Calculated properties

Crystal & Space group & Case & Method & Remark & Result & measured \\
\hline
CrAgSe4 & P2/m & - & GAM & - & total magnetic moment per atom 0.00 μB/atom & - \\
Ta2PtPd & Cmmm & +1.5% (001) biaxial strain, out-of-plane dimension fixed & DFT (r2SCAN) & - & mean distance to the closest neighbouring atom 2.797 Å; minimum first-shell coordination distance d_min of Pt 2.797 Å; maximum distance from Pt to its first-shell neighbors 2.883 Å & - \\
AgCd2GaS4 & I-42m & - & DFT-PBEsol & - & lowest optical phonon frequency at Γ (imaginary shown as negative) 41.39 cm^-1 & - \\
hcp Cd & P6_3/mmc & - & hybrid DFT (HSE06) & - & mean atomic volume 22.1 Å3/atom & volume = 21.59 Å³/atom (diffraction) \\
TiSnSe4 & C2/m & -1.2% (100) biaxial strain & DFT (LDA) & - & lowest optical phonon frequency at Γ (imaginary shown as negative) 43.04 cm^-1 & - \\
Sb2GeTe4 & C2/m & - & DFT (r2SCAN) & doubtful: it includes the strain energy of another functional's geometry & E_form -0.04 eV per atom & Sb2GeTe4 (phase not stated): formation enthalpy = -92 kJ/mol \\
TiMoPt2Al4 & Pmmm & - & AM05 & - & mean atomic volume 14.7 Å3/atom & - \\
Sc3IrGa5 & P-62m & - & DFT (r2SCAN) & - & density 7.181 g/cm^3; mean distance to the closest neighbouring atom 2.635 Å; lattice parameter a 6.635 Å; lattice parameter c 4.099 Å; Sc-site bond length averaged over the 15 nearest neighbours 3.117 Å & - \\